Computed values

Q: What does PBE give for SrSi<sub>2</sub>Ge (space group P4/mmm) (at 0.5 gigapascals) (remark: doubtful)?
A: The density of states within about 0.2 eV of the Fermi energy is 0.266 states/eV per atom and the average Fermi velocity is 6.345 10⁵ m/s.

Q: What does PBE give for ZrAgZnC<sub>2</sub> (space group I-4m2) (at 6 gigapascals)?
A: The density of states within about 0.2 eV of the Fermi energy is 0.427 states/eV per atom.

Task: estimate the r2SCAN result for Ga2NP (space group P3m1) (-1.2% uniaxial strain along [0001]).
Answer: density of states within about 0.2 eV of the Fermi energy 0.059 states/eV per atom, strain energy per atom 1.778 meV atom⁻¹ and uniaxial stress (tension positive) -3.045 GPa

Q: What does WC give for L12 Ni<sub>3</sub>Al?
A: The density of states within about 0.2 eV of the Fermi energy is 0.883 states/eV per atom, the average Fermi velocity is 2.407 10⁵ m/s, the spin polarisation of the electronic states near the Fermi level is -39.30 % and the maximum spin magnetic moment on a single atom is 0.262 μ_B.
In experiments on it, the ordered moment is 0.075 μB (cubic Cu3Au type (L1_2), for Ni, magnetisation).

Q: What does PBE+D3(BJ) give for CuGaS<sub>2</sub> (space group P4/mmm) ([001] axis strained uniaxially by -1.6%)?
A: The density of states within about 0.2 eV of the Fermi energy is 0.365 states/eV per atom, the average Fermi velocity is 7.035 10⁵ m/s, the strain energy per atom is 2.488 meV atom⁻¹ and the uniaxial stress (tension positive) is -3.488 GPa.

Q: What does PBE+rVV10L give for Ir (space group Fd-3m)?
A: The density of states within about 0.2 eV of the Fermi energy is 1.801 states/eV per atom.

Task: estimate the LAK result for ordered Hf<sub>0.5</sub>Ti<sub>0.5</sub>N (space group P4/mmm) (applied [100]–[001] shear of +1.2%).
Answer: density of states within about 0.2 eV of the Fermi energy 0.409 states/eV per atom, average Fermi velocity 7.401 10⁵ m/s, strain energy per atom 0.698 meV atom⁻¹ and τ<sub>shear</sub> 1.756 GPa

Q: What does LDA give for CdSnS<sub>3</sub> (space group R32) (applied [0001]–[11-20] shear of +3%) (remark: doubtful: the k-mesh, or the interpolation on it, may be too coarse)?
A: The density of states within about 0.2 eV of the Fermi energy is 0.024 states/eV per atom.

Q: What does rSCAN give for TaW (space group Cmmm) (-3% uniaxial strain along [010])?
A: The density of states within about 0.2 eV of the Fermi energy is 0.756 states/eV per atom and the average Fermi velocity is 6.328 10⁵ m/s.

Task: estimate the r2SCAN result for Al<sub>3</sub>NPSb (space group Cm) ([100] axis strained uniaxially by +0.5%).
Answer: density of states within about 0.2 eV of the Fermi energy 0.134 states/eV per atom, strain energy per atom 0.245 meV atom⁻¹ and uniaxial stress (tension positive) 0.810 GPa

Q: What does r2SCAN give for ordered Ta<sub>0.5</sub>Nb<sub>0.5</sub>C (space group P-6m2)?
A: The density of states within about 0.2 eV of the Fermi energy is 0.425 states/eV per atom and the average Fermi velocity is 6.248 10⁵ m/s.

Q: What does LDA give for Ca<sub>2</sub>FeCoO<sub>6</sub> (space group Fm-3m) (using the Sr<sub>2</sub>FeCoO<sub>6</sub> cell parameters)?
A: The density of states within about 0.2 eV of the Fermi energy is 0.407 states/eV per atom, the spin polarisation of the electronic states near the Fermi level is -61.00 % and the maximum spin magnetic moment on a single atom is 2.571 μ_B.

Task: estimate the LDA result for AlB<sub>3</sub>N<sub>3</sub>P (space group P3m1).
Answer: density of states within about 0.2 eV of the Fermi energy 0.092 states/eV per atom

Q: What does PBE give for LaPdBiSb (space group P4/nmm)?
A: The density of states within about 0.2 eV of the Fermi energy is 0.639 states/eV per atom.

Q: What does PBEsol give for BVC2 (space group P3m1)?
A: The density of states within about 0.2 eV of the Fermi energy is 0.463 states/eV per atom.

Q: What does WC give for CuVTeSe (space group Pmm2)?
A: The density of states within about 0.2 eV of the Fermi energy is 0.448 states/eV per atom, the average Fermi velocity is 2.506 10⁵ m/s, the spin polarisation of the electronic states near the Fermi level is 99.95 % and the maximum spin magnetic moment on a single atom is 1.849 μ_B.

Task: estimate the r2SCAN+rVV10 result for Co<sub>3</sub>Cu<sub>3</sub>Sn<sub>2</sub> (space group R3m).
Answer: density of states within about 0.2 eV of the Fermi energy 0.522 states/eV per atom, spin polarisation of the electronic states near the Fermi level -45.56 % and maximum spin magnetic moment on a single atom 1.900 μ_B

Task: estimate the PBE result for an isolated sheet of PbSnGeSe<sub>4</sub>.
Answer: density of states within about 0.2 eV of the Fermi energy 0.401 states/eV per atom

Task: estimate the LDA result for IrPt2PdSi4 (space group Pm) (-1.5% uniaxial strain along [001]).
Answer: density of states within about 0.2 eV of the Fermi energy 0.245 states/eV per atom

Task: estimate the LDA result for TiMoCo<sub>4</sub> (space group F-43m).
Answer: density of states within about 0.2 eV of the Fermi energy 1.740 states/eV per atom

Q: What does PBE give for ScTi3N4 (space group Cmmm)?
A: The density of states within about 0.2 eV of the Fermi energy is 0.378 states/eV per atom.

Task: estimate the PW91 result for AuSn2 (space group Fm-3m).
Answer: density of states within about 0.2 eV of the Fermi energy 0.580 states/eV per atom

Task: estimate the WC result for Sr<sub>2</sub>TiNbO<sub>6</sub> (space group P4/mmm) (biaxial ε<sub>∥</sub> = -3%, (001) plane).
Answer: density of states within about 0.2 eV of the Fermi energy 0.191 states/eV per atom

Task: estimate the LDA result for TiTaRuCo (space group Pmmm) (using the TiTaRuAl cell parameters).
Answer: density of states within about 0.2 eV of the Fermi energy 1.317 states/eV per atom, average Fermi velocity 2.681 10⁵ m/s, spin polarisation of the electronic states near the Fermi level -30.04 % and maximum spin magnetic moment on a single atom 1.132 μ_B